* tetragonal GaAs in P42/mnm, No. 136, +2.4% biaxial strain parallel to (001): LDA mean atomic volume 24.3 Å³/atom [measured: unstrained GaAs (F-43m): volume = 22.59 Å³/atom (diffraction)]
* trigonal CdSn2Se2Te in P3m1, No. 156: HISS+SOC mean atomic volume 28.5 Å³/atom
* ZrTi3Si4 in Pm: WC mean atomic volume 15.4 Å³/atom
* rhombohedral Ti3S3Se2Te in R3, No. 146: LDA mean atomic volume 19.9 Å³/atom